{"compound": "CaF2-type CoSi2", "system": "pressure: 3 GPa", "method": "PET-OMat-S (machine-learned potential)", "atomic volume [Å³/atom]": 12.6, "experiment": "CoSi2 (Fm-3m) at ambient pressure: volume 12.87 Å³/atom (diffraction)"}
{"compound": "Li2PdAl", "space_group": "F-43m, No. 216", "method": "LDA", "atomic volume [Å³/atom]": 13.3, "experiment": "volume 13.72 Å³/atom (diffraction)"}
{"compound": "MnSbSe2I", "space_group": "C2/m, No. 12", "system": "ferromagnetic order", "method": "r²SCAN", "atomic volume [Å³/atom]": 27.9, "experiment": "MnSbSe2I (C2/m): volume 27.15 Å³/atom (153 K, diffraction)"}
{"compound": "SnGe", "space_group": "P63mc, No. 186", "system": "-1.6% uniaxial strain parallel to [11-20]", "method": "PET-OMat-S (machine-learned potential)", "atomic volume [Å³/atom]": 29.8}